Simulation summary

GGA-PBEsol predicts that PtZnSi in F-43m, No. 216 (remark: without LO-TO splitting) has a highest zone-center phonon of 242 cm-1.
PET-OMat-S (machine-learned potential) predicts that SnSb in P6/mmm (at 1.5 GPa) (remark: without LO-TO splitting) has a highest zone-center phonon of 123 cm-1.
SevenNet-l3i5 (machine-learned potential) predicts that AgCd2FeTe4 in Cm, No. 8 (remark: without LO-TO splitting) has a highest zone-center phonon of 210 cm-1.
GGA-PBEsol gives wolframite-type MgWO4 in P2/c, No. 13 (+0.8% biaxial strain in the (100) plane) (remark: without LO-TO splitting) a highest zone-center phonon of 898 cm-1. In the lab, unstrained MgWO4 (P2/c) shows a highest zone-centre phonon of 917 cm⁻¹ (Raman spectroscopy).